Calculated properties

Q: What does DFT (PBE) give for the point defect V(Ti)× in Hf₃TiN₄ (Pm3̄m) (supercell size: 32 atoms)?
A: The mean outward shift of the defect site's first shell of neighbours is 0.099 Å and the largest shift of a host atom is 0.099 Å.

Q: What does HSE06@PBE give for the (110) surface of zinc-blende InP (F-43m) (8.3 Å film)?
A: The ionization energy is 5.62 eV.
As measured, it has an ionisation energy of 5.69 eV (zincblende, (110) face, 300 K, photoemission).

Q: What does hybrid DFT (HSE06) give for Sn4S5Se3 (Pm)?
A: The theoretical band gap is 1.11 eV.
Experimentally, SnS1.25Se0.75 (alloy, P-3m1) has an optical gap of 1.71 eV (300 K, piezoreflectance).

Task: estimate the PET-OMat-S (machine-learned potential) result for InS (indium monosulfide) (I4/mcm).
Answer: formation energy -0.45 eV/atom
When InS (Pnnm) is measured, the formation enthalpy is -32 kcal/mol, or -0.694 eV/atom (298 K).

Q: What does DFT-LDA give for a 2D slab of ScAgP₂S₆ (P3̄1c) (2L)?
A: The electron affinity is 4.32 eV.

Task: estimate the DFT (PBEsol) result for the (010) surface of HfZrO4 (Pmmn) (5.4 Å film).
Answer: mean distance to the nearest neighbour 2.064 Å, distance between the film's outermost nuclei 3.754 Å and shortest distance between two atoms 2.024 Å

Q: What does DFT (r2SCAN) give for the (010) surface plane of GaAl₃PAs₃ (Cm) (film thickness 10.0 Å)?
A: The theoretical band gap is 1.17 eV.

Q: What does DFT (PBEsol) give for InGaAlSb3 (Imm2)?
A: The theoretical gap between filled and empty levels is 0.198 eV and the theoretical widest gap near the Fermi level is 0.207 eV.

Task: estimate the PET-OMat-S (machine-learned potential) result for ZrTi₃Li₄ (I4mm).
Answer: volume 19.4 Å³/atom

Task: estimate the DFT (PBE) result for the point defect V(F)× in Cu₂NF (P4̄m2) (supercell size: 32 atoms).
Answer: mean outward shift of the defect site's first shell of neighbours -0.061 Å and largest shift of a host atom 0.213 Å

Q: What does MACE-MPA-0 (machine-learned potential) give for the point defect Al(In)× (site 1 of 2) in In₂Ga₃AlAs₆ (Pm) (24-atom cell, μ_i = μ_i(pure element))?
A: The formation energy is -0.50 eV.

Q: What does DFT-LDA give for MgCd₃S₄ (Pm3̄m)?
A: The volume is 18.6 Å³/atom.

Task: estimate the DFT (PBE) result for the (010) surface plane of Zr₃Ti₂VC₆ (C2/m) (film thickness 4.8 Å).
Answer: work function 3.49 eV

Q: What does hybrid DFT (HSE06) give for the (110) surface plane of zinc-blende cadmium(II) oxide (film thickness 14.6 Å)?
A: The theoretical smallest direct gap is 1.352 eV.
Experimentally, CdO (Fm-3m) has a smallest direct gap of 2.29 eV (polycrystal, Burstein-shifted, degenerate n-type, 0.9-1.6e20 electrons per cm3, photocurrent quantum-yield spectra).

Task: estimate the PBE+D3(BJ) result for a sheet of Ga2TeSe (R3m) (1 layer).
Answer: mean distance to the nearest neighbour 2.518 Å, height between the outermost atoms 4.920 Å and lattice constant a 3.931 Å

Q: What does DFT (PBE) give for Al₃InGaAs₅ (Pm)?
A: The hole mass (harmonic mean over directions) is 0.171 m_e.

Q: What does PBE+D3 give for a 2D slab of monoclinic indium monoselenide (4L)?
A: The mean electron effective mass is 0.31 m_e.

Task: estimate the DFT-LDA result for TiSiC2 (P3m1) (remark: doubtful: it includes the strain energy of another functional's geometry).
Answer: formation energy -0.14 eV/atom

Q: What does PBE+D3(BJ) give for the (110) surface of zinc-blende HgSe (F-43m) (11.1 Å film)?
A: The theoretical band gap is 0.31 eV.
As measured, bulk HgSe (F-43m) has a band gap of 0.0 eV (zero-gap material).

Task: estimate the DFT (PBEsol) result for Sc₂InGaN₄ (I4/mmm).
Answer: volume 11.3 Å³/atom

Task: estimate the DFT (PBE) result for As substituting for S in Cd2SSe (P3m1) (1 in 9).
Answer: substitution energy 2.13 eV

Task: estimate the DFT (PBE) result for the point defect V(Sc)× (site 3 of 3) in Sc₃AlInN₅ (Cm) (supercell size: 30 atoms).
Answer: mean outward shift of the defect site's first shell of neighbours 0.150 Å and largest shift of a host atom 0.200 Å

Task: estimate the DFT (r2SCAN) result for the (001) surface plane of LaTiGe₂ (Cmcm) (film thickness 10.4 Å) (remark: doubtful: it includes the strain energy of another functional's geometry).
Answer: surface energy 1.38 J/m2

Task: estimate the BLYP result for the (112̄0) surface plane of BaAl₂P₂ (P6₃/mmc) (film thickness 6.0 Å).
Answer: electron affinity 2.32 eV

Q: What does DFT (PBEsol) give for a neutral P vacancy (site 3 of 8) in In3GaP4 (P3m1) (48-atom cell) (remark: doubtful: the moment doesn't fit the electron count, so bands are partly filled on this k-mesh)?
A: The net spin moment of the cell is 0.556 μB and the largest spin moment on one atom is 0.069 μB.

Task: estimate the PBE+D3(BJ) result for the (100) surface plane of GeSiO₄ (Pmn2₁) (film thickness 7.0 Å) (remark: doubtful: it includes the strain energy of another functional's geometry).
Answer: surface energy 2.59 J/m2

Q: What does PET-OMat-S (machine-learned potential) give for the (100) surface plane of RhAuPb₄ (I422) (film thickness 13.9 Å)?
A: The surface energy is 0.34 J/m2.

Q: What does DFT-LDA give for YScAl₄N₆ (Cm) (remark: doubtful: it includes the strain energy of another functional's geometry)?
A: The energy of mixing from YSc5N6 and YAl5N6 in the C2/m structure is 66.16 meV/atom.

Task: estimate the DFT (PBE) result for the point defect V(Sn)× (site 3 of 4) in ZrSnC₂ (P3m1) (48-atom cell, μ_i = μ_i(pure element)).
Answer: formation energy 4.87 eV

Q: What does DFT (PBE) give for a slab model of the (110) surface of AlSb (aluminum antimonide) (slab thickness of about 9 Å)?
A: The electron affinity is 4.08 eV.

Q: What does hybrid DFT (HSE06) give for a 2D slab of BiSb₃TeSe₅?
A: The ionization energy is 5.73 eV.

Task: estimate the DFT (r2SCAN) result for CuNiRh₄S₈ (F4̄3m) (remark: doubtful: the average over energy may be far from the value at the Fermi level itself, and can even change the other way).
Answer: density of states within about 0.4 eV of the Fermi level 0.594 states/eV per atom